Relaxed structures from a DFT study of Au on Mo's site in MoTe2 (P63/mmc)

They can include metastable forms and reference structures, such as a clean host or a free molecule. Learned potentials proposed many of the starting structures, and made any amorphous part.

A periodic cell (AuMo37Te76, charge +2, atomic moments summing to 0.9 μB), relaxed in r2SCAN+rVV10 with forces of up to 0.14 eV/Å left:
114
Lattice="-12.3977 -9.2029 0 -14.1688 6.1353 0 -7.0844 0 -14.1809" pbc="T T T"
Te -28.267 -2.073 -12.478
Te -10.683 -2.062 -12.51
Te -17.705 -1.984 -12.493
Te -21.255 -1.948 -12.504
Te -12.446 0.992 -12.523
Te -21.252 4.082 -12.45
Te -17.647 4.058 -12.508
Te -17.574 -8.295 -12.398
Te -26.555 -5.126 -12.414
Te -23.039 -5.096 -12.436
Te -15.942 -5.11 -12.434
Te -19.527 -4.937 -12.407
Te -24.783 -2.027 -12.441
Te -14.166 -2.044 -12.413
Te -26.569 1.023 -12.447
Te -23.043 1.045 -12.435
Te -19.475 1.042 -12.421
Te -15.939 1.022 -12.438
Te -8.877 1.027 -12.188
Mo -15.779 -7.18 -10.641
Au -19.097 -6.927 -10.644
Mo -28.358 -4.095 -10.639
Mo -24.785 -4.06 -10.64
Mo -14.163 -4.108 -10.64
Mo -21.359 -3.889 -10.642
Mo -17.666 -3.946 -10.643
Mo -8.952 -1.219 -10.638
Mo -26.55 -1.021 -10.64
Mo -23.008 -1.003 -10.64
Mo -19.467 -1.029 -10.642
Mo -15.968 -1.023 -10.64
Mo -12.358 -0.984 -10.639
Mo -14.144 1.994 -10.639
Mo -24.827 2.079 -10.64
Mo -21.268 2.058 -10.641
Mo -17.686 2.082 -10.64
Mo -10.858 2.059 -10.638
Mo -19.381 4.934 -10.64
Te -8.881 1.026 -9.094
Te -17.577 -8.293 -8.884
Te -19.525 -4.937 -8.876
Te -14.166 -2.044 -8.866
Te -19.475 1.039 -8.861
Te -14.158 4.077 -8.864
Te -23.038 -5.094 -8.845
Te -15.944 -5.109 -8.848
Te -12.399 -5.112 -8.833
Te -28.267 -2.071 -8.801
Te -10.684 -2.065 -8.768
Te -24.781 -2.027 -8.839
Te -17.707 -1.987 -8.79
Te -21.253 -1.95 -8.779
Te -23.042 1.045 -8.846
Te -15.94 1.02 -8.841
Te -12.447 0.991 -8.755
Te -21.249 4.08 -8.83
Te -17.648 4.058 -8.772
Te -10.615 2.041 -5.354
Te -19.478 -7.161 -5.35
Te -15.937 -7.157 -5.343
Te -12.394 -7.157 -5.34
Te -24.799 -4.09 -5.339
Te -21.252 -4.086 -5.346
Te -17.707 -4.09 -5.347
Te -14.17 -4.089 -5.341
Te -10.627 -4.094 -5.339
Te -23.028 -1.021 -5.338
Te -19.482 -1.017 -5.341
Te -15.94 -1.02 -5.343
Te -12.401 -1.026 -5.342
Te -8.855 -1.014 -5.35
Te -5.311 -1.024 -5.337
Te -21.256 2.04 -5.344
Te -17.713 2.046 -5.339
Te -14.173 2.052 -5.343
Te -15.937 5.111 -5.336
Mo -23.022 -5.115 -3.554
Mo -19.478 -5.115 -3.554
Mo -10.625 -2.043 -3.552
Mo -7.09 -2.048 -3.552
Mo -12.397 1.026 -3.557
Mo -14.166 -8.177 -3.547
Mo -15.94 -5.112 -3.545
Mo -12.399 -5.114 -3.543
Mo -8.856 -5.114 -3.542
Mo -24.796 -2.044 -3.541
Mo -21.254 -2.043 -3.547
Mo -17.711 -2.045 -3.549
Mo -14.172 -2.045 -3.546
Mo -19.485 1.026 -3.544
Mo -15.94 1.024 -3.546
Mo -8.852 1.025 -3.549
Mo -5.313 1.027 -3.545
Mo -17.709 4.091 -3.54
Mo -14.171 4.09 -3.539
Te -24.79 -4.096 -1.751
Te -21.248 -4.093 -1.76
Te -17.713 -4.091 -1.753
Te -19.481 -1.022 -1.753
Te -15.943 -1.021 -1.751
Te -12.395 -1.017 -1.759
Te -8.855 -1.021 -1.755
Te -5.32 -1.024 -1.757
Te -10.626 2.043 -1.758
Te -7.084 2.049 -1.752
Te -15.932 -7.159 -1.747
Te -12.398 -7.158 -1.744
Te -14.169 -4.088 -1.749
Te -10.627 -4.087 -1.749
Te -7.086 -4.088 -1.747
Te -23.023 -1.025 -1.744
Te -17.71 2.043 -1.749
Te -14.164 2.04 -1.749
Te -15.938 5.124 -1.743

A periodic cell (AuMo17Te36, charge +2, atomic moments summing to 0.9 μB), relaxed in r2SCAN+rVV10 with forces of up to 0.22 eV/Å left:
54
Lattice="10.6266 0 0 5.3133 9.2029 0 0 0 14.1809" pbc="T T T"
Te 12.336 7.199 1.55
Te 5.326 0.967 1.567
Te 8.906 7.189 1.619
Te 3.512 4.057 1.746
Te 10.683 4.26 1.748
Te 5.31 7.109 1.716
Te 8.764 0.872 1.786
Te 7.111 4.062 1.759
Te 1.793 0.981 1.943
Mo 6.912 1.944 3.517
Mo 3.786 1.97 3.513
Au 10.289 2.263 3.525
Mo 5.292 5.091 3.518
Mo 8.853 5.266 3.519
Mo 12.48 5.356 3.515
Mo 14.038 7.936 3.517
Mo 7.164 7.965 3.515
Mo 10.643 8.21 3.516
Te 1.786 0.985 5.086
Te 8.756 0.871 5.254
Te 3.51 4.054 5.284
Te 7.114 4.059 5.277
Te 10.685 4.264 5.288
Te 5.311 7.109 5.319
Te 8.905 7.191 5.413
Te 5.318 0.968 5.465
Te 12.339 7.2 5.482
Te 3.538 2.038 8.814
Te 7.092 2.04 8.815
Te 10.631 2.039 8.807
Te 5.321 5.1 8.81
Te 8.858 5.106 8.815
Te 12.409 5.103 8.819
Te 7.085 8.178 8.811
Te 10.631 8.178 8.835
Te 14.183 8.173 8.818
Mo 1.773 1.022 10.609
Mo 5.32 1.032 10.61
Mo 8.87 1.025 10.608
Mo 3.557 4.085 10.609
Mo 7.093 4.087 10.609
Mo 10.636 4.084 10.607
Mo 5.327 7.147 10.607
Mo 8.856 7.156 10.609
Mo 12.417 7.153 10.607
Te 3.539 2.038 12.405
Te 7.094 2.041 12.405
Te 10.63 2.04 12.41
Te 5.321 5.102 12.407
Te 8.859 5.105 12.402
Te 12.408 5.103 12.399
Te 7.085 8.178 12.405
Te 10.634 8.174 12.384
Te 14.181 8.172 12.398

A periodic cell (AuMo37Te76, charge +2, atomic moments summing to 0.9 μB), relaxed in r2SCAN+rVV10 with forces of up to 0.13 eV/Å left:
114
Lattice="-12.3977 -9.2029 0 -14.1688 6.1353 0 -7.0844 0 -14.1809" pbc="T T T"
Te -28.291 -2.078 -12.486
Te -10.709 -2.075 -12.495
Te -21.266 -1.972 -12.498
Te -17.733 -1.982 -12.503
Te -12.466 0.992 -12.503
Te -17.676 4.072 -12.512
Te -26.576 -5.12 -12.411
Te -23.044 -5.103 -12.435
Te -15.945 -5.107 -12.446
Te -24.794 -2.032 -12.443
Te -14.201 -2.043 -12.406
Te -26.584 1.011 -12.433
Te -23.054 1.034 -12.436
Te -19.49 1.041 -12.403
Te -15.956 1.028 -12.438
Te -8.981 0.968 -12.351
Te -21.278 4.09 -12.437
Te -17.633 -8.23 -12.316
Te -19.49 -4.98 -12.346
Au -19.541 -7.132 -10.636
Mo -15.767 -7.142 -10.636
Mo -28.389 -4.092 -10.637
Mo -24.793 -4.06 -10.639
Mo -14.188 -4.112 -10.634
Mo -21.354 -3.915 -10.637
Mo -17.616 -3.921 -10.635
Mo -8.978 -1.179 -10.635
Mo -19.489 -1.051 -10.636
Mo -26.569 -1.043 -10.636
Mo -23.021 -1.012 -10.636
Mo -16.007 -1.011 -10.635
Mo -12.399 -0.997 -10.635
Mo -14.165 2.002 -10.637
Mo -10.832 2.045 -10.637
Mo -24.83 2.059 -10.635
Mo -21.297 2.057 -10.636
Mo -17.689 2.096 -10.636
Mo -19.401 4.945 -10.637
Te -17.633 -8.231 -8.957
Te -19.493 -4.981 -8.925
Te -14.2 -2.043 -8.863
Te -19.49 1.04 -8.87
Te -8.984 0.97 -8.921
Te -14.177 4.085 -8.865
Te -23.045 -5.101 -8.84
Te -15.945 -5.108 -8.824
Te -12.413 -5.126 -8.836
Te -28.292 -2.079 -8.787
Te -10.708 -2.076 -8.776
Te -24.792 -2.034 -8.831
Te -21.266 -1.973 -8.776
Te -17.733 -1.981 -8.768
Te -23.052 1.034 -8.835
Te -15.953 1.028 -8.835
Te -12.465 0.993 -8.771
Te -21.275 4.092 -8.834
Te -17.675 4.072 -8.762
Te -19.482 -7.156 -5.349
Te -15.942 -7.157 -5.342
Te -12.399 -7.158 -5.34
Te -24.8 -4.087 -5.338
Te -21.255 -4.087 -5.343
Te -17.714 -4.089 -5.343
Te -14.169 -4.087 -5.341
Te -10.629 -4.094 -5.336
Te -23.029 -1.02 -5.335
Te -19.487 -1.016 -5.338
Te -15.94 -1.019 -5.339
Te -12.403 -1.025 -5.34
Te -8.862 -1.018 -5.346
Te -5.314 -1.017 -5.343
Te -21.259 2.044 -5.344
Te -17.714 2.045 -5.34
Te -10.627 2.049 -5.345
Te -14.173 2.053 -5.34
Te -15.937 5.114 -5.336
Mo -7.089 -2.044 -3.553
Mo -12.401 1.026 -3.55
Mo -8.854 1.027 -3.55
Mo -14.169 -8.176 -3.545
Mo -23.026 -5.109 -3.546
Mo -19.483 -5.114 -3.549
Mo -15.941 -5.109 -3.547
Mo -12.402 -5.114 -3.544
Mo -8.856 -5.112 -3.54
Mo -24.8 -2.042 -3.542
Mo -21.256 -2.043 -3.544
Mo -17.714 -2.043 -3.547
Mo -14.171 -2.044 -3.542
Mo -10.629 -2.043 -3.546
Mo -19.486 1.028 -3.544
Mo -15.94 1.027 -3.545
Mo -5.318 1.028 -3.546
Mo -17.713 4.093 -3.546
Mo -14.17 4.094 -3.539
Te -15.942 -7.154 -1.75
Te -21.251 -4.092 -1.753
Te -17.714 -4.09 -1.752
Te -19.483 -1.02 -1.751
Te -15.944 -1.02 -1.75
Te -12.399 -1.016 -1.753
Te -8.855 -1.019 -1.755
Te -5.32 -1.023 -1.757
Te -17.713 2.047 -1.75
Te -10.628 2.044 -1.756
Te -7.087 2.047 -1.751
Te -12.4 -7.156 -1.744
Te -24.795 -4.087 -1.744
Te -14.17 -4.09 -1.746
Te -10.631 -4.09 -1.748
Te -7.086 -4.084 -1.748
Te -23.028 -1.026 -1.743
Te -14.168 2.046 -1.746
Te -15.946 5.118 -1.747

A periodic cell (AuMo17Te36, charge +3), relaxed in r2SCAN+rVV10 with forces of up to 0.13 eV/Å left:
54
Lattice="10.6266 0 0 5.3133 9.2029 0 0 0 14.1809" pbc="T T T"
Te 5.306 0.935 1.6
Te 8.907 7.167 1.598
Te 12.361 7.166 1.611
Te 3.541 4.088 1.738
Te 7.058 4.103 1.723
Te 1.954 0.978 1.774
Te 8.669 1.019 1.77
Te 5.309 7.209 1.784
Te 10.604 4.131 2.001
Mo 3.78 2.026 3.541
Mo 6.834 2.044 3.538
Mo 5.307 5.095 3.535
Mo 8.677 5.326 3.533
Mo 12.528 5.315 3.534
Mo 7.258 8.073 3.539
Mo 10.632 8.125 3.539
Mo 14.001 8.117 3.539
Au 10.622 1.475 3.552
Te 10.603 4.115 5.046
Te 1.963 0.971 5.314
Te 8.659 1.012 5.318
Te 3.543 4.089 5.334
Te 7.059 4.1 5.346
Te 5.312 7.202 5.293
Te 5.308 0.932 5.481
Te 8.91 7.157 5.477
Te 12.361 7.161 5.465
Te 10.629 2.042 8.841
Te 5.315 5.117 8.847
Te 3.544 2.05 8.858
Te 7.086 2.051 8.858
Te 8.859 5.103 8.853
Te 12.396 5.103 8.851
Te 7.083 8.179 8.855
Te 10.63 8.181 8.869
Te 14.173 8.179 8.852
Mo 1.769 1.03 10.647
Mo 5.322 1.033 10.648
Mo 8.871 1.027 10.647
Mo 3.554 4.103 10.646
Mo 7.083 4.103 10.648
Mo 10.632 4.082 10.643
Mo 5.318 7.156 10.646
Mo 8.86 7.151 10.646
Mo 12.41 7.15 10.647
Te 3.544 2.05 12.433
Te 7.088 2.05 12.433
Te 10.63 2.042 12.449
Te 5.314 5.116 12.447
Te 8.864 5.101 12.441
Te 12.393 5.1 12.44
Te 7.085 8.176 12.436
Te 10.633 8.175 12.42
Te 14.173 8.177 12.438

A periodic cell (AuMo37Te76, charge +3), relaxed in r2SCAN+rVV10:
114
Lattice="-12.3977 -9.2029 0 -14.1688 6.1353 0 -7.0844 0 -14.1809" pbc="T T T"
Te -23.088 -5.113 -12.481
Te -15.918 -5.119 -12.474
Te -28.264 -2.094 -12.492
Te -10.691 -2.089 -12.483
Te -21.262 -2.031 -12.54
Te -17.741 -2.041 -12.531
Te -12.493 0.975 -12.513
Te -17.699 4.034 -12.493
Te -17.531 -8.227 -12.408
Te -26.59 -5.143 -12.408
Te -14.203 -2.058 -12.417
Te -24.783 -2.044 -12.434
Te -26.572 1.011 -12.447
Te -23.034 1.006 -12.445
Te -19.51 0.979 -12.401
Te -15.98 0.991 -12.443
Te -9.071 0.992 -12.401
Te -21.278 4.095 -12.433
Te -19.512 -5.141 -12.161
Au -19.493 -7.692 -10.643
Mo -15.728 -7.13 -10.644
Mo -28.394 -4.101 -10.643
Mo -24.787 -4.092 -10.644
Mo -14.182 -4.123 -10.642
Mo -21.455 -3.925 -10.647
Mo -17.56 -3.944 -10.644
Mo -22.969 -1.053 -10.644
Mo -19.503 -1.15 -10.643
Mo -16.035 -1.058 -10.642
Mo -8.983 -1.107 -10.642
Mo -26.565 -1.039 -10.642
Mo -12.407 -1.013 -10.642
Mo -24.813 2.034 -10.643
Mo -21.298 2.039 -10.642
Mo -17.719 2.045 -10.641
Mo -14.188 1.967 -10.642
Mo -10.889 2.087 -10.643
Mo -19.401 5.018 -10.642
Te -19.512 -5.144 -9.13
Te -17.531 -8.227 -8.879
Te -14.202 -2.06 -8.866
Te -24.781 -2.046 -8.852
Te -19.51 0.977 -8.882
Te -9.074 0.993 -8.888
Te -21.278 4.097 -8.852
Te -14.191 4.061 -8.878
Te -23.085 -5.11 -8.809
Te -15.918 -5.119 -8.812
Te -12.402 -5.125 -8.838
Te -28.264 -2.094 -8.795
Te -10.692 -2.091 -8.802
Te -17.741 -2.042 -8.755
Te -23.035 1.003 -8.841
Te -15.98 0.989 -8.84
Te -12.495 0.976 -8.771
Te -17.699 4.036 -8.791
Te -21.261 -2.036 -8.748
Te -19.482 -7.156 -5.356
Te -21.244 -4.096 -5.353
Te -17.715 -4.097 -5.353
Te -8.862 -1.024 -5.351
Te -5.312 -1.023 -5.351
Te -10.632 2.046 -5.35
Te -15.934 -7.157 -5.341
Te -12.393 -7.161 -5.344
Te -24.799 -4.086 -5.342
Te -14.166 -4.087 -5.347
Te -10.625 -4.093 -5.34
Te -23.026 -1.02 -5.338
Te -19.481 -1.017 -5.344
Te -15.934 -1.021 -5.342
Te -12.4 -1.029 -5.337
Te -21.257 2.045 -5.348
Te -17.712 2.045 -5.346
Te -14.173 2.053 -5.346
Te -15.936 5.113 -5.34
Mo -23.022 -5.111 -3.555
Mo -19.478 -5.116 -3.552
Mo -15.939 -5.105 -3.552
Mo -12.399 -5.117 -3.551
Mo -21.249 -2.049 -3.555
Mo -17.709 -2.049 -3.557
Mo -7.087 -2.044 -3.556
Mo -19.485 1.028 -3.55
Mo -12.403 1.028 -3.553
Mo -8.856 1.025 -3.558
Mo -5.319 1.023 -3.557
Mo -17.711 4.092 -3.551
Mo -14.162 -8.178 -3.546
Mo -8.853 -5.11 -3.543
Mo -14.17 -2.051 -3.542
Mo -24.795 -2.043 -3.542
Mo -10.626 -2.049 -3.544
Mo -15.939 1.026 -3.549
Mo -14.168 4.091 -3.544
Te -15.944 -7.155 -1.762
Te -24.789 -4.093 -1.751
Te -21.25 -4.095 -1.76
Te -17.713 -4.09 -1.755
Te -7.082 -4.083 -1.751
Te -23.014 -1.028 -1.752
Te -19.478 -1.022 -1.761
Te -15.945 -1.022 -1.756
Te -12.399 -1.016 -1.758
Te -8.853 -1.018 -1.759
Te -5.318 -1.022 -1.763
Te -17.712 2.047 -1.755
Te -10.628 2.044 -1.761
Te -7.088 2.043 -1.758
Te -12.395 -7.156 -1.746
Te -14.162 -4.099 -1.748
Te -10.634 -4.097 -1.749
Te -14.168 2.046 -1.748
Te -15.943 5.115 -1.749

A periodic cell (AuMo17Te36, charge +2, atomic moments summing to 0.7 μB), relaxed in r2SCAN+rVV10:
54
Lattice="10.6266 0 0 5.3133 9.2029 0 0 0 14.1809" pbc="T T T"
Te 5.321 0.958 1.605
Te 8.883 7.209 1.622
Te 12.385 7.204 1.638
Te 3.535 4.085 1.739
Te 7.046 4.096 1.709
Te 10.584 4.27 1.722
Te 1.912 1.029 1.834
Te 8.73 1.076 1.833
Te 5.315 7.21 1.82
Mo 5.313 5.071 3.543
Mo 8.711 5.269 3.48
Mo 12.449 5.257 3.481
Mo 10.633 8.159 3.533
Mo 3.799 2.02 3.564
Mo 6.828 2.054 3.565
Mo 7.266 8.105 3.572
Mo 14.015 8.141 3.565
Au 10.631 1.409 3.686
Te 10.589 4.009 5.043
Te 3.5 4.098 5.317
Te 7.082 4.111 5.343
Te 5.316 7.176 5.308
Te 2.014 0.948 5.382
Te 8.621 0.986 5.379
Te 8.931 7.105 5.439
Te 12.345 7.112 5.412
Te 5.316 0.93 5.506
Te 10.629 2.047 8.835
Te 5.313 5.116 8.845
Te 8.859 5.106 8.85
Te 12.398 5.106 8.85
Te 7.085 8.176 8.848
Te 14.171 8.177 8.845
Te 3.547 2.052 8.854
Te 7.084 2.052 8.855
Te 10.632 8.177 8.864
Mo 1.772 1.028 10.636
Mo 5.32 1.031 10.644
Mo 8.87 1.027 10.635
Mo 3.552 4.099 10.645
Mo 7.084 4.102 10.644
Mo 10.632 4.086 10.644
Mo 5.317 7.161 10.641
Mo 8.857 7.155 10.642
Mo 12.412 7.154 10.645
Te 3.541 2.045 12.431
Te 7.092 2.046 12.428
Te 10.629 2.039 12.439
Te 5.313 5.119 12.44
Te 8.857 5.108 12.435
Te 12.398 5.106 12.438
Te 7.083 8.182 12.431
Te 10.632 8.176 12.419
Te 14.175 8.184 12.434

A periodic cell (AuMo37Te76, charge +2, atomic moments summing to 0.7 μB), relaxed in r2SCAN+rVV10:
114
Lattice="-12.3977 -9.2029 0 -14.1688 6.1353 0 -7.0844 0 -14.1809" pbc="T T T"
Te -23.056 -5.125 -12.467
Te -15.88 -5.128 -12.468
Te -19.465 -4.971 -12.468
Te -28.259 -2.093 -12.472
Te -10.646 -2.081 -12.455
Te -21.249 -2.003 -12.517
Te -17.69 -2.005 -12.526
Te -12.442 0.977 -12.488
Te -17.678 4.056 -12.463
Te -17.585 -8.187 -12.358
Te -26.561 -5.135 -12.422
Te -14.158 -2.055 -12.426
Te -24.768 -2.044 -12.442
Te -26.541 1.006 -12.444
Te -23.009 1.022 -12.443
Te -19.482 1.011 -12.422
Te -15.932 1.009 -12.435
Te -8.966 1.015 -12.355
Te -21.251 4.11 -12.39
Mo -21.335 -3.983 -10.696
Mo -17.599 -3.988 -10.701
Mo -19.465 -1.088 -10.66
Mo -15.739 -7.148 -10.626
Mo -28.34 -4.113 -10.63
Mo -24.779 -4.086 -10.644
Mo -14.141 -4.11 -10.645
Mo -8.956 -1.099 -10.598
Mo -26.538 -1.039 -10.639
Mo -22.979 -1.025 -10.646
Mo -15.966 -1.044 -10.646
Mo -12.38 -1.021 -10.63
Mo -24.786 2.029 -10.634
Mo -21.256 2.033 -10.627
Mo -17.694 2.039 -10.637
Mo -14.143 2.002 -10.635
Mo -10.813 2.058 -10.625
Mo -19.372 5.037 -10.601
Au -19.475 -7.808 -10.492
Te -19.469 -5.238 -9.136
Te -14.174 -2.061 -8.853
Te -19.474 0.982 -8.862
Te -14.147 4.069 -8.85
Te -17.473 -8.264 -8.786
Te -23.021 -5.101 -8.839
Te -15.918 -5.105 -8.846
Te -12.385 -5.133 -8.834
Te -28.241 -2.089 -8.789
Te -21.229 -2.054 -8.818
Te -17.709 -2.062 -8.813
Te -10.677 -2.113 -8.788
Te -24.758 -2.046 -8.844
Te -9.08 0.941 -8.783
Te -23.012 1.005 -8.831
Te -15.936 0.994 -8.844
Te -12.456 0.98 -8.768
Te -17.649 4.022 -8.786
Te -21.248 4.079 -8.827
Te -19.482 -7.16 -5.354
Te -15.934 -7.157 -5.338
Te -12.394 -7.159 -5.337
Te -24.797 -4.09 -5.337
Te -21.249 -4.094 -5.347
Te -17.715 -4.096 -5.349
Te -14.169 -4.089 -5.339
Te -10.626 -4.097 -5.334
Te -23.024 -1.027 -5.336
Te -19.482 -1.024 -5.342
Te -15.936 -1.024 -5.341
Te -12.398 -1.028 -5.333
Te -8.859 -1.028 -5.344
Te -5.309 -1.03 -5.343
Te -21.255 2.038 -5.342
Te -17.709 2.04 -5.34
Te -14.17 2.049 -5.336
Te -10.63 2.048 -5.339
Te -15.935 5.109 -5.335
Mo -17.711 -2.05 -3.55
Mo -7.085 -2.05 -3.55
Mo -8.853 1.021 -3.552
Mo -5.316 1.02 -3.552
Mo -14.165 -8.182 -3.543
Mo -23.023 -5.11 -3.544
Mo -19.481 -5.119 -3.549
Mo -15.943 -5.111 -3.546
Mo -12.4 -5.116 -3.541
Mo -8.854 -5.118 -3.54
Mo -10.625 -2.05 -3.54
Mo -24.796 -2.048 -3.54
Mo -21.251 -2.05 -3.546
Mo -14.171 -2.048 -3.54
Mo -19.482 1.021 -3.546
Mo -15.939 1.021 -3.543
Mo -12.4 1.024 -3.544
Mo -17.708 4.087 -3.544
Mo -14.167 4.091 -3.536
Te -15.942 -7.16 -1.754
Te -21.248 -4.095 -1.752
Te -17.714 -4.092 -1.751
Te -19.478 -1.025 -1.752
Te -12.396 -1.021 -1.75
Te -8.85 -1.022 -1.754
Te -5.314 -1.025 -1.756
Te -10.623 2.043 -1.753
Te -7.084 2.04 -1.754
Te -12.397 -7.16 -1.743
Te -24.792 -4.091 -1.741
Te -14.17 -4.096 -1.745
Te -10.627 -4.096 -1.744
Te -7.081 -4.091 -1.749
Te -23.021 -1.031 -1.746
Te -15.944 -1.025 -1.75
Te -17.71 2.043 -1.749
Te -14.168 2.045 -1.742
Te -15.941 5.115 -1.741

A periodic cell (AuMo17Te36, charge +1), relaxed in r2SCAN+rVV10 with forces of up to 0.17 eV/Å left:
54
Lattice="10.6266 0 0 5.3133 9.2029 0 0 0 14.1809" pbc="T T T"
Te 5.34 0.976 1.571
Te 8.89 7.226 1.649
Te 12.403 7.266 1.618
Te 7.041 4.093 1.723
Te 10.61 4.32 1.663
Te 3.502 4.07 1.754
Te 5.31 7.197 1.832
Te 1.917 1.035 1.853
Te 8.756 1.098 1.872
Mo 12.382 5.311 3.438
Mo 5.295 5.067 3.544
Mo 8.746 5.243 3.472
Mo 10.656 8.198 3.525
Mo 3.837 1.975 3.568
Mo 6.808 2.035 3.576
Mo 7.244 8.107 3.587
Mo 14.016 8.128 3.578
Au 10.645 1.379 3.729
Te 10.587 3.972 5.029
Te 3.438 4.084 5.261
Te 7.086 4.112 5.324
Te 5.316 7.152 5.318
Te 2.036 0.935 5.392
Te 8.613 0.975 5.386
Te 8.945 7.099 5.408
Te 12.329 7.106 5.422
Te 5.33 0.924 5.541
Te 10.632 2.052 8.835
Te 5.31 5.113 8.846
Te 8.859 5.107 8.848
Te 7.085 8.173 8.846
Te 14.173 8.177 8.843
Te 3.549 2.054 8.855
Te 7.085 2.054 8.856
Te 12.397 5.107 8.854
Te 10.63 8.176 8.867
Mo 1.774 1.026 10.634
Mo 5.319 1.032 10.646
Mo 8.872 1.029 10.632
Mo 3.549 4.098 10.65
Mo 7.084 4.103 10.643
Mo 10.63 4.092 10.649
Mo 5.317 7.159 10.64
Mo 8.855 7.155 10.642
Mo 12.412 7.156 10.646
Te 3.538 2.042 12.434
Te 7.097 2.047 12.426
Te 10.631 2.04 12.437
Te 5.313 5.12 12.443
Te 8.852 5.11 12.438
Te 12.397 5.11 12.445
Te 7.082 8.181 12.432
Te 10.629 8.175 12.419
Te 14.177 8.187 12.429

A periodic cell (AuMo17Te36, charge +3), relaxed in HSE06:
54
Lattice="10.6266 0 0 5.3133 9.2029 0 0 0 14.1809" pbc="T T T"
Te 5.32 0.966 1.636
Te 8.918 7.196 1.592
Te 12.35 7.196 1.632
Te 3.526 4.082 1.805
Te 7.086 4.09 1.765
Te 5.313 7.165 1.762
Te 1.893 0.896 1.855
Te 8.794 0.985 1.895
Te 10.582 4.27 1.862
Mo 3.735 1.973 3.54
Mo 6.888 2.027 3.54
Au 10.738 2.11 3.541
Mo 5.343 5.136 3.541
Mo 12.445 5.331 3.542
Mo 8.706 5.365 3.541
Mo 7.221 7.934 3.541
Mo 14.059 8.009 3.542
Mo 10.622 8.176 3.541
Te 1.894 0.897 5.228
Te 8.794 0.985 5.187
Te 10.581 4.27 5.218
Te 3.528 4.081 5.277
Te 7.088 4.087 5.315
Te 5.315 7.162 5.322
Te 5.32 0.965 5.444
Te 8.918 7.195 5.49
Te 12.351 7.196 5.452
Te 3.537 2.045 8.864
Te 7.083 2.046 8.864
Te 10.623 2.043 8.861
Te 5.308 5.109 8.861
Te 8.85 5.108 8.867
Te 12.397 5.108 8.863
Te 7.078 8.18 8.867
Te 10.627 8.184 8.876
Te 14.169 8.18 8.863
Mo 1.768 1.029 10.634
Mo 5.317 1.035 10.633
Mo 8.861 1.028 10.633
Mo 3.546 4.094 10.633
Mo 7.081 4.093 10.635
Mo 10.629 4.088 10.631
Mo 5.313 7.156 10.631
Mo 8.855 7.159 10.633
Mo 12.408 7.157 10.633
Te 3.538 2.047 12.403
Te 7.084 2.045 12.404
Te 10.623 2.044 12.405
Te 5.307 5.11 12.405
Te 8.852 5.107 12.399
Te 12.395 5.108 12.402
Te 7.077 8.177 12.399
Te 10.629 8.18 12.389
Te 14.169 8.178 12.402

A periodic cell (AuMo17Te36, charge +2, net moment 1 μB), relaxed in HSE06:
54
Lattice="10.6266 0 0 5.3133 9.2029 0 0 0 14.1809" pbc="T T T"
Te 5.318 0.966 1.619
Te 12.345 7.197 1.611
Te 8.92 7.202 1.657
Te 3.509 4.071 1.803
Te 7.08 4.094 1.793
Te 5.31 7.158 1.781
Te 1.871 0.955 1.861
Te 8.743 0.954 1.887
Te 10.626 4.227 1.863
Mo 3.751 1.971 3.542
Mo 6.856 2.009 3.543
Au 10.634 2.062 3.543
Mo 5.294 5.116 3.543
Mo 8.786 5.307 3.543
Mo 12.454 5.351 3.543
Mo 7.193 8.026 3.542
Mo 14.025 7.987 3.542
Mo 10.662 8.201 3.542
Te 1.871 0.954 5.225
Te 8.743 0.954 5.198
Te 10.626 4.227 5.221
Te 3.509 4.07 5.282
Te 7.081 4.092 5.292
Te 5.311 7.157 5.305
Te 8.92 7.202 5.428
Te 5.316 0.963 5.466
Te 12.348 7.197 5.474
Te 3.539 2.046 8.864
Te 7.086 2.048 8.864
Te 10.625 2.044 8.86
Te 5.311 5.11 8.861
Te 8.853 5.11 8.864
Te 12.398 5.109 8.864
Te 7.081 8.18 8.864
Te 10.628 8.184 8.875
Te 14.172 8.181 8.863
Mo 1.771 1.029 10.633
Mo 5.318 1.036 10.633
Mo 8.863 1.029 10.632
Mo 3.547 4.095 10.633
Mo 7.085 4.096 10.633
Mo 10.63 4.09 10.631
Mo 5.317 7.157 10.631
Mo 8.857 7.16 10.632
Mo 12.409 7.159 10.631
Te 3.539 2.047 12.402
Te 7.087 2.048 12.402
Te 10.625 2.045 12.404
Te 5.311 5.112 12.404
Te 8.854 5.109 12.401
Te 12.397 5.109 12.401
Te 7.081 8.179 12.4
Te 10.629 8.181 12.389
Te 14.172 8.18 12.4

A periodic cell (AuMo17Te36, charge +1), relaxed in HSE06:
54
Lattice="10.6266 0 0 5.3133 9.2029 0 0 0 14.1809" pbc="T T T"
Te 5.338 0.947 1.626
Te 12.379 7.211 1.647
Te 8.888 7.206 1.676
Te 3.522 4.074 1.805
Te 7.02 4.101 1.752
Te 10.587 4.242 1.753
Te 5.311 7.22 1.839
Te 1.933 1.018 1.85
Te 8.715 1.059 1.853
Mo 5.297 5.12 3.546
Mo 8.742 5.242 3.484
Mo 12.41 5.311 3.502
Mo 10.652 8.168 3.537
Mo 3.801 1.983 3.565
Mo 6.852 2.054 3.564
Mo 7.241 8.12 3.579
Mo 14.008 8.134 3.567
Au 10.634 1.392 3.673
Te 10.602 3.981 5.009
Te 8.619 0.982 5.348
Te 3.498 4.094 5.271
Te 7.061 4.12 5.309
Te 5.307 7.19 5.293
Te 2.027 0.944 5.361
Te 8.936 7.106 5.39
Te 12.349 7.141 5.421
Te 5.333 0.924 5.487
Te 10.63 2.046 8.862
Te 3.549 2.051 8.873
Te 7.084 2.052 8.874
Te 5.313 5.116 8.866
Te 8.859 5.107 8.871
Te 12.396 5.107 8.871
Te 7.088 8.176 8.868
Te 10.63 8.178 8.879
Te 14.171 8.18 8.866
Mo 1.777 1.028 10.634
Mo 5.321 1.028 10.642
Mo 8.867 1.028 10.634
Mo 3.551 4.099 10.641
Mo 7.087 4.102 10.642
Mo 10.632 4.089 10.642
Mo 5.318 7.162 10.637
Mo 8.862 7.156 10.64
Mo 12.408 7.157 10.64
Te 3.543 2.046 12.407
Te 7.092 2.047 12.405
Te 10.63 2.04 12.408
Te 5.313 5.12 12.414
Te 8.857 5.109 12.413
Te 12.398 5.108 12.411
Te 7.085 8.181 12.405
Te 10.631 8.176 12.403
Te 14.174 8.184 12.407
